With PBE+D3(BJ), we obtain for BaAlSi [P-6m2] an elastic modulus C13 of 22.43 GPa, an elastic modulus C33 of 79.36 GPa, an elastic modulus C44 of 39.57 GPa, a Hill-averaged Poisson ratio of 0.187, a polycrystalline P-wave velocity of 5.217 km/s and a transverse wave speed cT in a polycrystalline solid of 3.235 km/s.

Calculations on TiNbCN [P3m1] with PBEsol yield an elastic modulus C13 of 106.4 GPa, an elastic modulus C33 of 736.8 GPa, an elastic modulus C44 of 52.47 GPa, a direction-averaged Drude plasma frequency of 3.784 eV, a ħω_p,ab of 4.097 eV and a ħω_p,c of 3.062 eV.

With PBEsol, we obtain for HgZn2SSe2 [I-4m2] an elastic modulus C13 of 54.81 GPa, an elastic modulus C33 of 84.31 GPa, an elastic modulus C44 of 31.84 GPa, a Hill-averaged Poisson ratio of 0.337, a polycrystalline P-wave velocity of 3.920 km/s and a transverse wave speed cT in a polycrystalline solid of 1.942 km/s.

With PBEsol, we obtain for TiNbRu2 [P4/mmm] an elastic modulus C13 of 198.0 GPa, an elastic modulus C33 of 341.6 GPa, an elastic modulus C44 of 92.88 GPa, a direction-averaged Drude plasma frequency of 4.859 eV, a ħω_p,ab of 5.199 eV and a ħω_p,c of 4.096 eV.

Calculations on ZrNbSi2 [R-3m] with PBEsol yield an elastic modulus C13 of 121.7 GPa, an elastic modulus C33 of 176.8 GPa, an elastic modulus C44 of 108.4 GPa, a direction-averaged Drude plasma frequency of 3.614 eV, a ħω_p,ab of 3.890 eV and a ħω_p,c of 2.988 eV.

With PBEsol, we obtain for AlWCN [P3m1] an elastic modulus C13 of 130.1 GPa, an elastic modulus C33 of 441.7 GPa, an elastic modulus C44 of 31.99 GPa, a direction-averaged Drude plasma frequency of 3.055 eV, a ħω_p,ab of 3.054 eV and a ħω_p,c of 3.057 eV.

Calculations on CuAu-type NbIr with r2SCAN yield an elastic modulus C13 of 196.0 GPa, an elastic modulus C33 of 471.6 GPa, an elastic modulus C44 of 135.9 GPa, a direction-averaged Drude plasma frequency of 7.868 eV, a ħω_p,ab of 7.906 eV and a ħω_p,c of 7.792 eV.

With r2SCAN, we obtain for TaVN [P3m1] an elastic modulus C13 of 185.3 GPa, an elastic modulus C33 of 450.9 GPa, an elastic modulus C44 of 107.2 GPa, a direction-averaged Drude plasma frequency of 5.258 eV, a ħω_p,ab of 5.063 eV and a ħω_p,c of 5.627 eV.

Calculations on RbO2 [I4/mmm] with PBE+D3 yield an elastic modulus C13 of 4.43 GPa, an elastic modulus C33 of 49.97 GPa, an elastic modulus C44 of 2.68 GPa and a Hill-averaged Poisson ratio of 0.327.

With r2SCAN, we obtain for PtAu [P4/mmm] an elastic modulus C13 of 180.6 GPa, an elastic modulus C33 of 240.0 GPa, an elastic modulus C44 of 34.73 GPa, a direction-averaged Drude plasma frequency of 7.084 eV, a ħω_p,ab of 7.348 eV and a ħω_p,c of 6.525 eV.

With PBEsol, we obtain for CdZnTe2 [P3m1] an elastic modulus C13 of 28.32 GPa, an elastic modulus C33 of 86.75 GPa, an elastic modulus C44 of 14.71 GPa, a Hill-averaged Poisson ratio of 0.326, a polycrystalline P-wave velocity of 3.425 km/s and a transverse wave speed cT in a polycrystalline solid of 1.739 km/s.

Calculations on smithsonite (ZnCO3) [R-3c] with PBEsol yield an elastic modulus C13 of 81.99 GPa, an elastic modulus C33 of 156.2 GPa, an elastic modulus C44 of 43.39 GPa, a Hill-averaged Poisson ratio of 0.315, a polycrystalline P-wave velocity of 6.782 km/s and a transverse wave speed cT in a polycrystalline solid of 3.522 km/s.

With PBEsol, we obtain for hcp Sc an elastic modulus C13 of 30.17 GPa, an elastic modulus C33 of 106.3 GPa, an elastic modulus C44 of 32.15 GPa, a Hill-averaged Poisson ratio of 0.252, a polycrystalline P-wave velocity of 5.718 km/s and a transverse wave speed cT in a polycrystalline solid of 3.292 km/s. Experiment gives it a C13 of 29.4 GPa (295 K, measured values compiled by Hearmon), a C33 of 107 GPa (hcp, 300 K), a C44 of 27.5 GPa (single crystal, 300 K), a Poisson's ratio of 0.279 (α), a longitudinal speed of sound of 5.57 km/s and a transverse speed of sound of 3.07 km/s (polycrystal, transducer transit time).

With PBEsol, we obtain for TiWN [P3m1] an elastic modulus C13 of 191.7 GPa, an elastic modulus C33 of 467.8 GPa, an elastic modulus C44 of 126.5 GPa, a direction-averaged Drude plasma frequency of 5.437 eV, a ħω_p,ab of 5.294 eV and a ħω_p,c of 5.711 eV.

With PBEsol, we obtain for Al2AsSb [P-4m2] an elastic modulus C13 of 46.24 GPa, an elastic modulus C33 of 92.39 GPa, an elastic modulus C44 of 42.67 GPa, a Hill-averaged Poisson ratio of 0.270, an estimated Vickers hardness (empirical correlation) of 5.072 GPa and a polycrystalline P-wave velocity of 5.149 km/s.

With PBEsol, we obtain for NbTiN2 [R3m] an elastic modulus C13 of 192.1 GPa, an elastic modulus C33 of 335.9 GPa, an elastic modulus C44 of 68.51 GPa, a direction-averaged Drude plasma frequency of 4.863 eV, a ħω_p,ab of 4.927 eV and a ħω_p,c of 4.732 eV. In the lab, Ti0.5Nb0.5N (alloy, Fm-3m) shows a plasma energy of 8.67 eV (film, ellipsometry) and a plasma energy of 8.57 eV (film, ellipsometry).

With PBEsol, we obtain for TiMoGe [P3m1] an elastic modulus C13 of 134.1 GPa, an elastic modulus C33 of 232.6 GPa, an elastic modulus C44 of 42.52 GPa, a direction-averaged Drude plasma frequency of 3.361 eV, a ħω_p,ab of 3.174 eV and a ħω_p,c of 3.709 eV.

Calculations on TiAgPt2 [P-6m2] with r2SCAN yield an elastic modulus C13 of 122.7 GPa, an elastic modulus C33 of 253.7 GPa, an elastic modulus C44 of 32.65 GPa, a Hill-averaged Poisson ratio of 0.374, a polycrystalline P-wave velocity of 3.977 km/s and a transverse wave speed cT in a polycrystalline solid of 1.784 km/s.

Calculations on In2SeS [R3m] with rev-vdW-DF2 yield an elastic modulus C13 of 12.42 GPa, an elastic modulus C33 of 33.55 GPa, an elastic modulus C44 of 10.35 GPa and a Hill-averaged Poisson ratio of 0.261.

With PBEsol, we obtain for AlBAs2 [P-4m2] an elastic modulus C13 of 62.22 GPa, an elastic modulus C33 of 188.6 GPa, an elastic modulus C44 of 73.32 GPa, a Hill-averaged Poisson ratio of 0.233, an estimated Vickers hardness (empirical correlation) of 9.373 GPa and a polycrystalline P-wave velocity of 6.412 km/s.

With PBEsol, we obtain for TlSe-type TlInSe2 an elastic modulus C13 of 17.52 GPa, an elastic modulus C33 of 78.86 GPa, an elastic modulus C44 of 12.98 GPa, a Hill-averaged Poisson ratio of 0.288, a polycrystalline P-wave velocity of 2.616 km/s and a transverse wave speed cT in a polycrystalline solid of 1.428 km/s. Experiment gives TlInSe2 (I4/mcm) a C13 of 8.93 GPa (single crystal, ultrasonic pulse-echo overlap), a C33 of 83.54 GPa (single crystal, ultrasonic pulse-echo overlap) and a C44 of 11.88 GPa (single crystal, ultrasonic pulse-echo overlap).

Calculations on WIr2Ag [P4/mmm] with PBEsol yield an elastic modulus C13 of 188.0 GPa, an elastic modulus C33 of 337.4 GPa, an elastic modulus C44 of 119.1 GPa, a direction-averaged Drude plasma frequency of 7.149 eV, a ħω_p,ab of 7.699 eV and a ħω_p,c of 5.895 eV.

Calculations on ScC2 [P6/mmm] with PBEsol yield an elastic modulus C13 of 162.0 GPa, an elastic modulus C33 of 337.6 GPa, an elastic modulus C44 of 157.7 GPa, a Hill-averaged Poisson ratio of 0.233, a polycrystalline P-wave velocity of 10.21 km/s and a transverse wave speed cT in a polycrystalline solid of 6.020 km/s.

With PBEsol, we obtain for hexagonal close-packed Os an elastic modulus C13 of 251.1 GPa, an elastic modulus C33 of 889.9 GPa, an elastic modulus C44 of 273.4 GPa, a Hill-averaged Poisson ratio of 0.241, a polycrystalline P-wave velocity of 5.992 km/s and a transverse wave speed cT in a polycrystalline solid of 3.501 km/s. Experiment gives it a C13 of 217.8 GPa (single crystal, 300 K), a C33 of 819.9 GPa (single crystal, 300 K), a C44 of 259.2 GPa (single crystal, 300 K), a Poisson's ratio of 0.24 (293 K), a longitudinal speed of sound of 5750 m/s (polycrystal, 293 K) and a transverse speed of sound of 3340 m/s, or 3.34 km/s (hcp).

With PBEsol, we obtain for GaAlP2 [P-4m2] (+1% biaxial strain in the (001) plane) an elastic modulus C13 of 61.54 GPa, an elastic modulus C33 of 123.1 GPa, an elastic modulus C44 of 62.87 GPa, an E_strain of 1.481 meV atom⁻¹, a Hill-averaged Poisson ratio of 0.253 and a polycrystalline P-wave velocity of 6.780 km/s.

With r2SCAN, we obtain for MoPd3 [I4/mmm] an elastic modulus C13 of 180.6 GPa, an elastic modulus C33 of 321.9 GPa, an elastic modulus C44 of 127.3 GPa, a direction-averaged Drude plasma frequency of 4.829 eV, a ħω_p,ab of 5.545 eV and a ħω_p,c of 2.907 eV.

With PBEsol, we obtain for Ru3Rh [P-6m2] an elastic modulus C13 of 186.4 GPa, an elastic modulus C33 of 657.2 GPa, an elastic modulus C44 of 159.4 GPa, a direction-averaged Drude plasma frequency of 7.505 eV, a ħω_p,ab of 8.020 eV and a ħω_p,c of 6.351 eV.

With PBEsol, we obtain for defect chalcopyrite HgIn2Te4 an elastic modulus C13 of 21.17 GPa, an elastic modulus C33 of 39.15 GPa, an elastic modulus C44 of 20.07 GPa, a Hill-averaged Poisson ratio of 0.270, a polycrystalline P-wave velocity of 2.649 km/s and a transverse wave speed cT in a polycrystalline solid of 1.487 km/s.

With r2SCAN, we obtain for PtAlCu2 [I-4m2] an elastic modulus C13 of 169.7 GPa, an elastic modulus C33 of 225.3 GPa, an elastic modulus C44 of 80.51 GPa, a direction-averaged Drude plasma frequency of 7.131 eV, a ħω_p,ab of 6.316 eV and a ħω_p,c of 8.530 eV.

With LDA, we obtain for Al2NP [R-3m] an elastic modulus C13 of 109.9 GPa, an elastic modulus C33 of 328.5 GPa, an elastic modulus C44 of 80.02 GPa, a Hill-averaged Poisson ratio of 0.336, a polycrystalline P-wave velocity of 8.120 km/s and a transverse wave speed cT in a polycrystalline solid of 4.035 km/s.

With PBEsol, we obtain for LiYSe2 [R-3m] an elastic modulus C13 of 23.33 GPa, an elastic modulus C33 of 68.76 GPa, an elastic modulus C44 of 22.06 GPa, a Hill-averaged Poisson ratio of 0.243, a polycrystalline P-wave velocity of 4.191 km/s and a transverse wave speed cT in a polycrystalline solid of 2.442 km/s.

With PBEsol, we obtain for B2AlAs3 [I-4m2] an elastic modulus C13 of 66.42 GPa, an elastic modulus C33 of 213.0 GPa, an elastic modulus C44 of 83.19 GPa, a Hill-averaged Poisson ratio of 0.220, an estimated Vickers hardness (empirical correlation) of 11.34 GPa and a polycrystalline P-wave velocity of 6.743 km/s.